1. GaBNP (space group P3m1): PET-OMat-S (machine-learned potential) volume 12 Å³/atom
2. KTlPb2Cl6 (space group R3): r²SCANh volume 33 Å³/atom
3. Lu2HfO5 (space group C2/c): r2SCAN meta-GGA volume 14 Å³/atom
4. Bi3SbS3Te3 (space group Pm): rVV10 volume 31 Å³/atom
5. Ba3Mg2Cu2P4 (space group P-3m1): HSE06 hybrid DFT volume 24 Å³/atom
6. TiWMo2Si8 (space group P4/mmm): HISS volume 13 Å³/atom
7. Zn4SSeTe2 (space group P3m1): r²SCAN+SOC volume 25 Å³/atom
8. In4GaAlP2As4 (space group P1): HSE06 hybrid DFT volume 26 Å³/atom
9. GaAlAsSb (space group P3m1), pressure: 8 GPa: DFT-LDA volume 23 Å³/atom
10. ordered Ta1.5Nb2.5Au (space group Amm2): HISS volume 18 Å³/atom
11. AlB2-type TiB2 (space group P6/mmm), +1.2% biaxial strain in the (10-10) plane: HSEsol volume 8 Å³/atom; vs measured: unstrained TiB2 (P6/mmm): volume 8.55 Å³/atom (diffraction)
12. Sc2IrCo (space group Fm-3m): DFT-LDA volume 15 Å³/atom
13. LiVOsGe (space group F-43m): DFT (PBEsol) volume 13 Å³/atom
14. KNaSbH (space group P3m1): DFT (PBEsol) volume 28 Å³/atom
15. As2Ga2AlSb5 (space group R3m): r2SCAN meta-GGA volume 31 Å³/atom
16. Cs2KTl3I6 (space group Cm): SG4 volume 47 Å³/atom